| Compound | Symmetry | Functional | Volume per atom [Å3/atom] | experimental value |
|---|---|---|---|---|
| L-antimony(III) oxyfluoride | - | rev-vdW-DF2 | 16.8 | volume 16.62 Å³/atom (diffraction) |
| orthorhombic LiCa<sub>2</sub>AlC<sub>2</sub> | Ibam, #72 | r²SCAN+rVV10 | 13.7 | - |
| cubic MgPdSn | F-43m, #216 | DFT (PBEsol) | 20.6 | - |
| orthorhombic potassium aurate (KAuO<sub>2</sub>) | Cmcm, #63 | r2SCAN meta-GGA | 19.1 | KAuO2 (Pmmm): volume 15.75 Å³/atom (diffraction) |
| Zr5Ag4 | I4/mmm | r2SCAN meta-GGA | 20.3 | - |
| rhombohedral Ti<sub>2</sub>B<sub>2</sub>N | R-3m, #166 | r2SCAN meta-GGA | 8.9 | - |
| Na2VO2N | Cmc21 | r²SCAN+rVV10 | 13.9 | - |
| tetragonal Cs<sub>2</sub>SnTe<sub>5</sub> | I4/mcm, #140 | r2SCAN meta-GGA | 41.4 | - |
| tetragonal NaIF<sub>4</sub> | I4/mcm, #140 | r2SCAN meta-GGA | 15.7 | - |
| PtCuIn3Sn | R3m | r²SCAN+rVV10 | 21.1 | - |
| CsHfF5 | Cmm2 | r2SCAN meta-GGA | 17.1 | - |
| YGa | Cmcm | r²SCAN+rVV10 | 23.6 | volume 23.79 Å³/atom (diffraction) |
| monoclinic K<sub>2</sub>PbH<sub>2</sub>S<sub>3</sub> | C2, #5 | r2SCAN meta-GGA | 24.6 | - |
| A-type praseodymium(III) oxide | P-3m1, #164 | r2SCAN meta-GGA | 16.0 | Pr2O3 (P321): volume 15.40 Å³/atom (diffraction) |
| monoclinic MnFe<sub>2</sub>H | Cm, #8 | r2SCAN meta-GGA | 9.9 | - |
| monoclinic lead tellurite (PbTeO<sub>3</sub>) | Cc, #9 | r2SCAN meta-GGA | 18.5 | PbTeO3 (C2/c): volume 17.46 Å³/atom (295 K, diffraction) |